DFT results

With HISS, we obtain for a sheet of TaMo2S6 (Cm) (2 layers) a computed band gap of 0.0 eV. Calculations on a (100) slab of Zn₂Cd₃SeTe₄ (Imm2, no. 44) (8.8 Å film) with HSE06 hybrid DFT yield a computed band gap of 2.2 eV. With PBEsol+DMFT, we obtain for a (110) slab of InMnHf₂ (P4/mmm, no. 123) (4.4 Å film) a computed band gap of 0.0 eV. With r2SCAN+D3(BJ), we obtain for Mo₃TaSe₈ (Pmm2, no. 25) a computed band gap of 0.0 eV. Calculations on GaCdCuS₃ (Cm, no. 8) with HSE06 hybrid DFT yield a computed band gap of 1.5 eV. Calculations on VNbTa₂S₁₀ (Pm, no. 6) with HSE06+D3 yield a computed band gap of 1.6 eV. Calculations on MoTa₂Ge₂Si₄ (C2, no. 5) with HISS+SOC yield a computed band gap of 0.0 eV. Calculations on ZB indium(III) phosphide with GW (G0W0@PBEsol) yield a computed band gap of 1.1 eV. As measured, InP (F-43m) has a band gap of 1.35 eV (sphalerite, at Γ). Calculations on a (110) slab of NbN (niobium mononitride) (I4₁md, no. 109) (7.1 Å film) with r2SCAN meta-GGA yield a computed band gap of 0.2 eV. As measured, bulk NbN (δ, cubic, Fm-3m) has a band gap of 0 eV (a metal, no gap). Calculations on the (100) surface of Fe4Pt4Ni (I4/mmm) (8.1 Å film) with HSE06 hybrid DFT yield a computed band gap of 0.0 eV. Calculations on a film, in (100) orientation, of In₂ZnPd₂ (about 10 Å thick (on the ordered crystal's own axes)) with DFT (PBEsol) yield a computed band gap of 0.0 eV. Calculations on PbZrO3 (R3c) with mBJ yield a computed band gap of 4.2 eV. With HSE06 hybrid DFT, we obtain for a (0001) slab of hcp calcium metal (P6₃/mmc, no. 194) (16.0 Å film) a computed band gap of 0.0 eV. In experiments on bulk Ca (fcc, Fm-3m), the band gap is 0 eV (a metal, no gap). Calculations on Ag₂GeS₃ (Cc, no. 9) with r2SCAN meta-GGA yield a computed band gap of 0.9 eV. Measurements on Ag2GeS3 (Cmc21) find a band gap of 2.04 eV (powder, UV-vis diffuse reflectance). Calculations on a (112̄0) slab of Al₂In₃N₄As (R3m, no. 160) (7.0 Å film) with HSE06 hybrid DFT yield a computed band gap of 0.9 eV. Calculations on MgSnPb₂Te₄ (P1̄, no. 2) with sX-LDA yield a computed band gap of 0.6 eV. Calculations on Ti₂N (dititanium nitride) (P3̄1m, no. 162) with HSE06 hybrid DFT yield a computed band gap of 0.0 eV. Calculations on PtSn₂S₄Se₂ (Cm, no. 8) with HSE06+D3 yield a computed band gap of 1.9 eV. With HSE06 hybrid DFT, we obtain for a (001) slab of PbBa₄At₄ (C2/m, no. 12) (10.6 Å film) a computed band gap of 0.9 eV. Calculations on a film, in (110) orientation, of ZnAu₂Hf (about 9 Å thick, with Zr for the outermost Hf) with HSE06 hybrid DFT yield a computed band gap of 0.0 eV. Calculations on a (100) slab of CuPdAsO (P4/nmm, no. 129) (3.9 Å film) with HSE06 hybrid DFT yield a computed band gap of 0.0 eV. Calculations on V4MoMn5 (P4/mmm) with HSE06 hybrid DFT yield a computed band gap of 0.0 eV. With DFT (PBEsol), we obtain for a (001) slab of Pb₂SrF₆ (Immm, no. 71) (12.4 Å film) a computed band gap of 4.1 eV. With DFT (PBEsol), we obtain for a (101) slab of Al₅NiCo₄ (P4/mmm, no. 123) (11.0 Å film) a computed band gap of 0.0 eV. With GAM, we obtain for a (100) slab of Cu₃Pt (I4/mmm, no. 139) (7.4 Å film) a computed band gap of 0.0 eV. Experiment gives bulk Cu3Pt (disordered fcc (A1), Fm-3m) a band gap of 0 eV (metallic, no gap). Calculations on a (100) slab of TlAgI₂ (I4/mcm, no. 140) (4.1 Å film) with r2SCAN meta-GGA yield a computed band gap of 2.5 eV. Calculations on the (10-10) surface of CaPd2NiGa4 (R-3m) (4.8 Å film) with HSE06 hybrid DFT yield a computed band gap of 0.0 eV. Calculations on Ba₄GeTeBr₂ (P2/m, no. 10) with HSE06 hybrid DFT yield a computed band gap of 0.6 eV. Calculations on a (110) slab of Zn₂CuTa (P4/mmm, no. 123) (7.9 Å film) with HSE06 hybrid DFT yield a computed band gap of 0.0 eV. Calculations on the (110) surface of Mn3Au4 (I4/mmm) (7.0 Å film) with DFT (PBEsol) (remark: not the ground state) yield a computed band gap of 0.0 eV. Calculations on the (111) surface of Ti6In2N (Fm-3m) (4.8 Å film) with DFT (PBEsol) yield a computed band gap of 0.0 eV. Calculations on Nb₂Hf₂C₃ (C2/m, no. 12) with r2SCAN-L yield a computed band gap of 0.0 eV.